Simulation summary

compound & symmetry & case & functional & result & experiment \\
\hline
Cr2AlB2 & Cmmm, No. 65 & - & DFT (LDA) & density of states within about 0.4 eV of the Fermi level 0.562 states/eV per atom & - \\
Co2HfV & P4/mmm, No. 123 & - & rev-vdW-DF2 & density of states within about 0.4 eV of the Fermi level 1.096 states/eV per atom; spin polarisation near the Fermi level 49.78 %; largest spin moment on one atom 1.125 μB & - \\
Mg2LaZn2 & Fmmm, No. 69 & - & DFT-HSE06 & density of states within about 0.4 eV of the Fermi level 0.635 states/eV per atom & - \\
NbVN2 & Pmm2, No. 25 & 3/3 superlattice & DFT-r2SCAN & density of states within about 0.4 eV of the Fermi level 0.161 states/eV per atom & - \\
Sr4Ir4AlGaSi2 & I4mm, No. 107 & - & DFT-HSE06 & density of states within about 0.4 eV of the Fermi level 0.411 states/eV per atom; shear modulus (Hill average) 37.92 GPa; Young's modulus (Hill average) 88.45 GPa; highest zone-centre vibration of the computed cell 384.1 cm⁻¹; energy of mixing from Sr2Ir2GaSi and Sr2Ir2AlSi in the P4mm structure -0.468 meV/atom; Poisson's ratio (Hill average) 0.166 & - \\
SrZn2AlSi & C2 & - & AM05 & density of states within about 0.4 eV of the Fermi level 0.237 states/eV per atom & - \\
VCo2Ga & Fm-3m, No. 225 & - & DFT-r2SCAN & density of states within about 0.4 eV of the Fermi level 0.364 states/eV per atom; spin polarisation near the Fermi level 75.48 %; largest spin moment on one atom 1.111 μB & - \\
YScCu2Si2 & Imm2, No. 44 & - & BEEF-vdW & density of states within about 0.4 eV of the Fermi level 0.424 states/eV per atom & - \\
Ta2VCo3 & R-3m & - & r²SCAN+SOC & density of states within about 0.4 eV of the Fermi level 1.005 states/eV per atom & - \\
V4Ir6AlIn & I4/mmm, No. 139 & - & mBEEF & density of states within about 0.4 eV of the Fermi level 0.785 states/eV per atom & - \\
Hf2ZrTi3N6 & C2/m, No. 12 & uniaxial [100] strain of -1.6% & DFT-HSE06 & density of states within about 0.4 eV of the Fermi level 0.311 states/eV per atom; energy relative to the unstrained cell 3.350 meV/atom; uniaxial stress, positive in tension -6.766 GPa & - \\
Rh6ZnAgGa4 & I4/mmm, No. 139 & - & optB86b-vdW & density of states within about 0.4 eV of the Fermi level 0.353 states/eV per atom & - \\
FeBiO4 & Cmmm, No. 65 & - & r²SCAN+rVV10 & density of states within about 0.4 eV of the Fermi level 0.128 states/eV per atom; spin polarisation near the Fermi level 66.38 %; largest spin moment on one atom 4.043 μB & - \\
Ca2HfZrSb2P2 & P2/m, No. 10 & - & MS-PBEl & density of states within about 0.4 eV of the Fermi level 0.183 states/eV per atom; energy of mixing from Ca2HfZrSb4 and Ca2HfZrP4 in the P2/m structure 110.7 meV/atom & - \\
Lu2ZnIn & I4/mmm, No. 139 & - & DFT-PBEsol & density of states within about 0.4 eV of the Fermi level 0.625 states/eV per atom; highest zone-centre vibration of the computed cell 165.2 cm⁻¹ & - \\
Zr2CrZn3 & R-3m & - & optB86b-vdW & density of states within about 0.4 eV of the Fermi level 0.964 states/eV per atom; largest spin moment on one atom 1.844 μB & - \\
Pd3TeS5 & Cm & - & HSE06+D3(BJ) & density of states within about 0.4 eV of the Fermi level 0.189 states/eV per atom & - \\
MoSnO2 & C2/m, No. 12 & - & LDA+SOC & density of states within about 0.4 eV of the Fermi level 0.523 states/eV per atom; largest spin moment on one atom 1.377 μB; largest orbital moment on one atom, in size 0.040 μB & - \\
Ba3CaFeRuO9 & P3m1, No. 156 & - & DFT-PBEsol & density of states within about 0.4 eV of the Fermi level 0.533 states/eV per atom; spin polarisation near the Fermi level -5.18 % & - \\
Mg3ZrTi2Pd6 & Immm, No. 71 & - & DFT-PBEsol & density of states within about 0.4 eV of the Fermi level 0.781 states/eV per atom & - \\
Nb2C & P-3m1, No. 164 & - & BLYP & density of states within about 0.4 eV of the Fermi level 0.543 states/eV per atom & - \\
Ti7NbC4 & R3m & - & DFT-PBEsol & density of states within about 0.4 eV of the Fermi level 0.580 states/eV per atom; shear modulus (Hill average) 72.11 GPa; Young's modulus (Hill average) 186.1 GPa; elastic constant C11 272.4 GPa; elastic constant C12 96.43 GPa; elastic constant C13 72.43 GPa & - \\
Ti5S4 & I4/m, No. 87 & - & DFT-PBEsol & density of states within about 0.4 eV of the Fermi level 0.731 states/eV per atom; shear modulus (Hill average) 55.38 GPa; Young's modulus (Hill average) 141.3 GPa; elastic constant C11 155.9 GPa; elastic constant C12 97.47 GPa; elastic constant C13 57.93 GPa & - \\
Ti5MoC3N3 & P3m1, No. 156 & - & HISS & density of states within about 0.4 eV of the Fermi level 0.240 states/eV per atom & - \\
Co2NiPt2Cu & I4/mmm & - & DFT-PBEsol & density of states within about 0.4 eV of the Fermi level 0.980 states/eV per atom; spin polarisation near the Fermi level -50.81 %; shear modulus (Hill average) 105.0 GPa; Young's modulus (Hill average) 274.0 GPa; highest zone-centre vibration of the computed cell 271.3 cm⁻¹; largest spin moment on one atom 1.843 μB & - \\
HgSnS2 & P4/mmm, No. 123 & - & DFT-PBEsol & density of states within about 0.4 eV of the Fermi level 0.246 states/eV per atom & - \\
Ru2CuPtO8 & Immm, No. 71 & (100) in-plane biaxial strain of -1.5% & r²SCAN+SOC & density of states within about 0.4 eV of the Fermi level 0.568 states/eV per atom; energy relative to the unstrained cell 5.069 meV/atom; mean in-plane stress, positive in tension -5.242 GPa & - \\
CoPt3 & Pm-3m, No. 221 & - & DFT-HSE06 & density of states within about 0.4 eV of the Fermi level 0.534 states/eV per atom; spin polarisation near the Fermi level -0.17 %; largest spin moment on one atom 2.505 μB & ordered moment 1.64 μB (for Co, polarized neutron diffraction) \\
CuAl2-type Ta2Ni & I4/mcm, No. 140 & - & DFT-r2SCAN & density of states within about 0.4 eV of the Fermi level 0.839 states/eV per atom; highest zone-centre vibration of the computed cell 345.9 cm⁻¹ & - \\
TaNbCo6Al4 & I4/mmm, No. 139 & under biaxial strain of -2.25% in the (001) plane, other dimensions fixed & AM05 & density of states within about 0.4 eV of the Fermi level 0.535 states/eV per atom & - \\
ZrScRh10 & C2/m & -2.25% uniaxial strain along [100] & r²SCAN+SOC & density of states within about 0.4 eV of the Fermi level 1.068 states/eV per atom; energy relative to the unstrained cell 5.112 meV/atom; uniaxial stress, positive in tension -4.968 GPa & - \\
Ti3TaGe2 & P2/m, No. 10 & - & DFT-r2SCAN & density of states within about 0.4 eV of the Fermi level 0.717 states/eV per atom; highest zone-centre vibration of the computed cell 324.5 cm⁻¹ & - \\